Formula & Space group & Case & lab value & Functional & Remark & ω$_{max}$(Γ) [cm⁻¹] \\
\hline
CdZn$_3$O$_4$ & Amm2 & (001) plane strained biaxially by +4.5% & - & PBE & without LO-TO splitting & 495 \\
tetragonal rutile SnO$_2$ & - & (110) plane strained biaxially by +1.2% & unstrained SnO2 (rutile, P42/mnm): highest zone-centre phonon = 779.2 cm⁻¹ (powder, Raman) & rigid-ion Morse (force field) & without LO-TO splitting & 838 \\
ceria (CeO$_2$) & - & uniaxial [110] strain of +2%, laterally clamped & unstrained CeO2 (cubic fluorite, Fm-3m): highest zone-centre phonon = 464 cm⁻¹ (ceramic, 300 K, Raman scattering) & PET-OMat-S (machine-learned potential) & without LO-TO splitting & 414 \\
Ta$_2$Nb$_3$N$_5$ & P-6m2 & - & - & SevenNet-l3i5 (machine-learned potential) & without LO-TO splitting & 717 \\
TiS & P-6m2 & ε_[0001] = -1%, uniaxial & - & PBEsol & without LO-TO splitting & 393 \\
KVO2 & P4/mmm & - & - & MACE-MPA-0 (machine-learned potential) & without LO-TO splitting & 655 \\
In$_2$Ga$_3$As$_3$Bi$_2$ & R3m & - & - & PET-OMat-S (machine-learned potential) & without LO-TO splitting & 236 \\
MgCdZnO$_3$ & Cm & +3% [010]/[001] shear strain & - & SevenNet-l3i5 (machine-learned potential) & without LO-TO splitting & 523 \\
Ni$_3$Ru$_2$Al$_3$ & Pmm2 & - & - & PET-OMat-S (machine-learned potential) & without LO-TO splitting & 382 \\
NaSbTe$_2$ & R-3m & ε_[0001] = +1.2%, uniaxial & - & PBE+D3(BJ) & doubtful; without LO-TO splitting & 235 \\
ZnAl$_2$S$_4$ & - & 2D form & - & PBE & without LO-TO splitting & 573 \\
Mg$_2$FeVO$_6$ & P4/mmm & - & - & PET-OMat-S (machine-learned potential) & without LO-TO splitting & 767 \\
HfNbO4 & Pmmn & - & - & MACE-MPA-0 (machine-learned potential) & without LO-TO splitting & 669 \\
Mg$_2$Pb & Fm-3m & (001) plane strained biaxially by +1.5% & - & EAM (force field) & without LO-TO splitting & 168 \\
Hg$_8$STe$_7$ & Pmmm & - & - & PET-OMat-S (machine-learned potential) & without LO-TO splitting & 125 \\
Sn2CGe & P-4m2 & - & - & MACE-MPA-0 (machine-learned potential) & without LO-TO splitting & 428 \\